{"compound": "ZrHfN", "space_group": "Cmmm", "system": "substitutional O on the N site (next to 4 Hf and 2 Zr), 1 out of 8", "method": "r2SCAN", "lattice constant a [Å]": 7.522, "lattice constant b [Å]": 7.673, "lattice constant c [Å]": 3.275, "mean distance from the doped site to its 6 nearest neighbours [Å]": 2.274, "change in volume per atom [%]": -0.032}
{"compound": "cubic Laves phase Ni₂Hf", "system": "substitutional Pd on the Ni site, 1 out of 16", "method": "PBE", "lattice constant a [Å]": 6.961, "mean distance from the doped site to its 6 nearest neighbours [Å]": 2.529, "change in volume per atom [%]": 1.653}
{"compound": "TaMnSe₂Te₂", "space_group": "P-6m2", "system": "substitutional Pb on the Mn site, 1 out of 4", "method": "rVV10", "remark": "not the ground state", "lattice constant a [Å]": 3.620, "lattice constant c [Å]": 13.48, "mean distance from the doped site to its 6 nearest neighbours [Å]": 3.038, "change in volume per atom [%]": 4.749}
{"compound": "α-cesium chloride", "system": "substitutional I on the Cl site, 1 out of 16", "method": "PBEsol", "lattice constant a [Å]": 4.100, "mean distance from the doped site to its 8 nearest neighbours [Å]": 3.670, "change in volume per atom [%]": 2.675}
{"compound": "Cd₂SrAs₂", "space_group": "P-3m1", "system": "+1.2% biaxial strain in the (0001) plane, indexed on the ordered cell", "method": "PBEsol", "lattice constant a [Å]": 4.495, "lattice constant c [Å]": 7.285, "lab value": "unstrained Cd2SrAs2 (P-3m1): a = 4.46, c = 7.42 Å"}
{"compound": "Ba₂CsPI₂", "space_group": "P-6m2", "method": "r2SCAN", "lattice constant a [Å]": 4.715, "lattice constant c [Å]": 13.87}
{"compound": "BaSrTi₂O₆ (BST50)", "space_group": "P4mm", "method": "PBEsol", "lattice constant a [Å]": 3.929, "lattice constant c [Å]": 7.943}
{"compound": "TaTiSi₄", "space_group": "F222", "system": "substitutional Nb on the Ta site, 25% Nb doping", "method": "PBE", "lattice constant a [Å]": 4.815, "lattice constant b [Å]": 8.337, "lattice constant c [Å]": 8.628, "mean distance from the doped site to its 10 nearest neighbours [Å]": 2.704, "change in volume per atom [%]": 0.075}
{"compound": "cubic strontium hafnate", "method": "PBE", "lattice constant a [Å]": 4.139, "lab value": "a = 4.08 Å (E2_1 (perovskite type))"}
{"compound": "Cu₂AuAsS₄", "space_group": "P-42m", "system": "substitutional Si on the As site, 1 out of 4", "method": "PBEsol", "lattice constant a [Å]": 5.388, "lattice constant c [Å]": 5.194, "mean distance from the doped site to its 4 nearest neighbours [Å]": 2.171, "change in volume per atom [%]": -1.600}
{"compound": "BiNbLi₂O₆", "space_group": "R-3", "system": "substitutional Sn on the Bi site, 1 out of 4", "method": "PBE", "lattice constant a [Å]": 5.258, "lattice constant c [Å]": 14.41, "mean distance from the doped site to its 6 nearest neighbours [Å]": 2.096, "change in volume per atom [%]": -0.698}
{"compound": "1T-platinum diselenide", "system": "substitutional Cr on the Pt site, +1.5% (0001) epitaxial strain, dopant fraction 1/9", "method": "rev-vdW-DF2", "lattice constant a [Å]": 3.830, "lattice constant c [Å]": 4.936, "mean distance from the doped site to its 6 nearest neighbours [Å]": 2.525, "change in volume per atom [%]": 0.828}
{"compound": "ZnCdTe₂", "space_group": "R3m", "method": "PBE", "lattice constant a [Å]": 4.506, "lattice constant c [Å]": 22.19}
{"compound": "GeSi₄C₅", "space_group": "R3m", "method": "PBEsol", "lattice constant a [Å]": 3.115, "lattice constant c [Å]": 38.27, "density [g/cm³]": 3.794, "mean distance to the nearest neighbour [Å]": 1.898, "mean distance from Ge to its 4 nearest neighbours [Å]": 1.949}
{"compound": "Nb2WMoSe8", "space_group": "Pmm2", "method": "r2SCAN+D3(BJ)", "lattice constant a [Å]": 3.384, "lattice constant b [Å]": 12.85, "lattice constant c [Å]": 5.858}
{"compound": "Al2PAs", "space_group": "P3m1", "system": "under +1.2% of biaxial strain in the (0001) plane", "method": "PBE", "lattice constant a [Å]": 4.011, "lattice constant c [Å]": 6.486}
{"compound": "PAsO₄", "space_group": "Pnma", "system": "substitutional Ge on the P site, 1 out of 8", "method": "r2SCAN+D3(BJ)", "lattice constant a [Å]": 8.393, "lattice constant b [Å]": 5.091, "lattice constant c [Å]": 7.163, "mean distance from the doped site to its 4 nearest neighbours [Å]": 1.746, "change in volume per atom [%]": 1.988}
{"compound": "FeAl", "space_group": "Pm-3m", "method": "PBEsol", "lattice constant a [Å]": 2.845, "density [g/cm³]": 5.971, "mean distance to the nearest neighbour [Å]": 2.464, "shortest distance between two atoms [Å]": 2.464, "lab value": "a = 2.903 Å (CsCl type), density = 5.56 g/cm³"}
{"compound": "Mg₃PAs", "space_group": "Pm", "system": "substitutional Ag on the Mg site (site 2 of 3), 1 out of 18", "method": "PBEsol", "lattice constant a [Å]": 4.124, "lattice constant b [Å]": 4.344, "lattice constant c [Å]": 6.279, "mean distance from the doped site to its 4 nearest neighbours [Å]": 2.666, "change in volume per atom [%]": -1.061}
{"compound": "In3PAsBi", "space_group": "C2", "method": "PBEsol", "lattice constant a [Å]": 6.210, "lattice constant b [Å]": 18.76, "lattice constant c [Å]": 4.392, "density [g/cm³]": 6.050, "mean distance to the nearest neighbour [Å]": 2.658, "mean distance from Bi to its 4 nearest neighbours [Å]": 2.845}
{"compound": "6H-SiC", "space_group": "P63mc", "system": "P substituting for C (site 2 of 3), 1 in 24", "method": "PBE", "lattice constant a [Å]": 3.118, "lattice constant c [Å]": 15.31, "mean distance from the doped site to its 4 nearest neighbours [Å]": 2.171, "change in volume per atom [%]": 2.444}
{"compound": "InAl₃Sb₄", "space_group": "P-43m", "method": "PBE", "lattice constant a [Å]": 6.327, "density [g/cm³]": 4.477, "mean distance to the nearest neighbour [Å]": 2.725, "mean distance from Sb to its 4 nearest neighbours [Å]": 2.741}
{"compound": "rhombohedral Sb", "space_group": "R-3m", "method": "PBE", "lattice constant a [Å]": 4.375, "lattice constant c [Å]": 11.57, "density [g/cm³]": 6.327, "mean distance to the nearest neighbour [Å]": 2.951, "mean distance from Sb to its 3 nearest neighbours [Å]": 2.951, "lab value": "a = 4.307, c = 11.273 Å (A7, 299 K), density = 6.69 g/cm³ (hexagonal, 293 K)"}
{"compound": "TiHfN", "space_group": "Cmmm", "method": "PBEsol", "lattice constant a [Å]": 6.957, "lattice constant b [Å]": 7.474, "lattice constant c [Å]": 3.119}